crystal  symmetry  system  measured  functional  volume [Å³/atom]
Sn2Ge3SiN8  C2/m  +1.6% uniaxial strain along [100]  -  MACE-MPA-0 (machine-learned potential)  11
ordered Cd₀.₅Zn₀.₅Cl₂  No. 12  +2.4% biaxial strain in the (100) plane  -  PET-MAD-S 1.6+D3(BJ) (machine-learned potential)  24
Co2 Ge8 Ni3 Pd3  No. 6  +1.6% biaxial strain in the (100) plane  -  SevenNet-0 (machine-learned potential)  15
ordered MoS₀.₇₅Te₁.₂₅  No. 156  -  -  rev-vdW-DF2  23
N8 Pb1 Si5  No. 6  -  -  GFN1-xTB (tight binding)  12
Cd1 Mo1 O6 Sn1  No. 149  -  -  DFT (r2SCAN)  13
Na4BaS2I2  P4/mmm  -  -  PET-MAD-S 1.6 (machine-learned potential)  34
Cd3In2SnO8  Cm  -  -  DFT-PBEsol  14
ordered ScIn₀.₅Ga₀.₅O₃  No. 146  +1.5% uniaxial strain along [1-100]  -  PET-OMAD-S (machine-learned potential)  11
Cu2H2OS  Pm  -0.8% biaxial strain in the (001) plane  -  MACE-MPA-0 (machine-learned potential)  12
ordered AlP₀.₅As₀.₅  No. 8  -  -  GFN1-xTB (tight binding)  21
H4 In1 Rb1  No. 119  -  -  DFT-PBEsol  18
Cl6 Cs2 Te1  No. 225  at 1 GPa  Cl6 Cs2 Te1 (Fm-3m) at ambient pressure: volume = 31.65 Å³/atom (diffraction)  DFT (r2SCAN)  31
C5 Nb3 W3  No. 8  -1.6% biaxial strain in the (001) plane  -  DFT-PBE  11
HfZrO4  Pc  -0.8% uniaxial strain along [001]  -  DFT-PBEsol  11
ordered ZnSe₀.₅Te₀.₅  No. 160  -  -  SevenNet-l3i5 (machine-learned potential)  27
Sr2RuNbO6  I4/m  -3% uniaxial strain along [110]  -  DFT-PBEsol  12
In1 K1 Pt1  No. 216  -  -  DFT-PBE  28
Co2 Ni1 Ru1 Si8  No. 12  -2% biaxial strain in the (100) plane  -  DFT-PBEsol  13
Ti4CN3  R-3m  +0.75% biaxial strain in the (0001) plane  -  DFT-PBEsol  10
ordered MgS₀.₅Te₀.₅  No. 156  -  -  DFT-PBEsol  27
Al3 As2 B1 P1 Sb1  No. 38  -  -  DFT-PBE  22
K5AgSe3  P-62m  -  -  DFT (LDA)  34
Cu5 Ir1 Nb1 Ti3  No. 38  at 8 GPa  -  DFT (r2SCAN)  13
Pb1 S2 Sn1  No. 166  +1.5% biaxial strain in the (11-20) plane  -  DFT (LDA)  24
ordered Mg₀.₅Zn₀.₅Te  No. 160  -  -  MACE-MPA-0 (machine-learned potential)  32
Cl1 H1  No. 107  at 1 GPa  Cl1 H1 (Cmc21) at ambient pressure: volume = 19.77 Å³/atom (diffraction)  rev-vdW-DF2  17
KNaZn2F6  Fm-3m  at 12 GPa  -  PBE+D3(BJ)  12
Ba2 La1 Ni3 O7  No. 47  -  -  PBE+U  14
L21-TiNi₂Al  -  -  -  DFT-PBEsol  12
Lu4 Ni1 P1  No. 124  -  -  DFT-PBE  22
Fe2 Mn1  No. 139  -  -  MEAM (force field)  12